PET-OMAD-S (machine-learned potential) run on BeZnSTe (R3m), uniaxial [0001] strain of +0.8% finished: atomic volume = 21.0 Å3/atom
HSEsol run on ZnLi3 (Pm-3m) finished: atomic volume = 16.5 Å3/atom
DFT (r2SCAN) run on Zn2Si2PAs3 (C2), under biaxial strain of +3% in the (001) plane finished: atomic volume = 21.6 Å3/atom
AM05 run on titanite-type CaSi2O5 (C2/c) finished: atomic volume = 10.1 Å3/atom; vs observed: volume = 10.00 Å³/atom (diffraction)
r2SCAN+rVV10 run on beta-lead monoxide (Pbcm), under biaxial strain of +0.5% in the (100) plane finished: atomic volume = 19.4 Å3/atom; vs observed: unstrained PbO (Pbcm): volume = 19.30 Å³/atom (diffraction)
DFT (PBEsol) run on AlB4P5 (R3m) finished: atomic volume = 13.0 Å3/atom
DFT (r2SCAN) run on In4P2AsSb (P3m1) finished: atomic volume = 28.7 Å3/atom
mBEEF run on HfAgGa (P-6m2) finished: atomic volume = 17.4 Å3/atom
SevenNet-0 (machine-learned potential) run on Ba2TlVO6 (I4/m) finished: atomic volume = 14.6 Å3/atom
DFT (PBEsol) run on rhombohedral LaFeO3 (R-3c), -1% uniaxial strain along [0001] (remark: doubtful) finished: atomic volume = 11.1 Å3/atom; vs observed: unstrained LaFeO3 (Pnma): volume = 12.11 Å³/atom (diffraction)
hybrid DFT (HSE06) run on KClF2 (P63/mmc) finished: atomic volume = 23.4 Å3/atom
PET-OMAD-S+D3(BJ) (machine-learned potential) run on carbon dioxide (Pa-3), 2 GPa finished: atomic volume = 12.4 Å3/atom; vs observed: CO2 (Pa-3) at ambient pressure: volume = 14.82 Å³/atom (150 K, diffraction)
PET-MAD-S 1.6+D3(BJ) (machine-learned potential) run on Cs3RbTeHI (I4mm) finished: atomic volume = 44.4 Å3/atom
DFT (PBEsol) run on sodium tetrafluoroaurate(III) (I4/mcm) finished: atomic volume = 14.0 Å3/atom; vs observed: volume = 13.90 Å³/atom (diffraction)
hybrid DFT (HSE06) run on Ta2Nb3Mn (R-3m) finished: atomic volume = 17.1 Å3/atom
Stillinger-Weber (force field) run on CdHgZn2Se4 (Cm) finished: atomic volume = 25.2 Å3/atom
PBE0-1/3 run on Ag2ZnPbS4 (I-4) finished: atomic volume = 23.7 Å3/atom
PBEsol+D3 run on TlO (I4/mmm) finished: atomic volume = 19.6 Å3/atom
rev-vdW-DF2 run on CsCdTlCl6 (P312), under biaxial strain of +0.75% in the (0001) plane finished: atomic volume = 34.8 Å3/atom
r2SCAN+SOC run on AlB3P2Sb2 (Cmm2), 6 GPa finished: atomic volume = 16.2 Å3/atom
PET-OMAD-S (machine-learned potential) run on GaAl4As3Sb2 (R3m) finished: atomic volume = 25.2 Å3/atom
PET-OMat-S (machine-learned potential) run on Zr3GeO8 (I-42m) finished: atomic volume = 11.2 Å3/atom; vs observed: volume = 10.91 Å³/atom (diffraction)
OFR2 run on Pt2SeS (Fmmm), uniaxial [100] strain of -0.75% finished: atomic volume = 19.9 Å3/atom
rMS-RPBEl run on LiN3 (C2/m) finished: atomic volume = 12.0 Å3/atom
DFT (PBEsol) run on BaCuAs2 (R-3m) finished: atomic volume = 22.8 Å3/atom
DFT (r2SCAN) run on Y3Co2Ni (P4/mmm) finished: atomic volume = 19.3 Å3/atom
SevenNet-l3i5+D3(BJ) (machine-learned potential) run on vanadium(V) fluoride (P4/n) finished: atomic volume = 14.5 Å3/atom; vs observed: VF5 (Pnma): volume = 14.16 Å³/atom (diffraction)
optPBE-vdW run on W2P3 (P-6m2) finished: atomic volume = 16.1 Å3/atom
optPBE-vdW run on RuAlCl6 (R-3m) (remark: not the ground state) finished: atomic volume = 30.1 Å3/atom
SevenNet-l3i5 (machine-learned potential) run on Sn5SSe3Te (R3m) finished: atomic volume = 28.4 Å3/atom
MACE-MPA-0 (machine-learned potential) run on CdYZn4 (P6/mmm) finished: atomic volume = 18.7 Å3/atom
DFT (r2SCAN) run on Mg5OSe4 (Immm) finished: atomic volume = 18.2 Å3/atom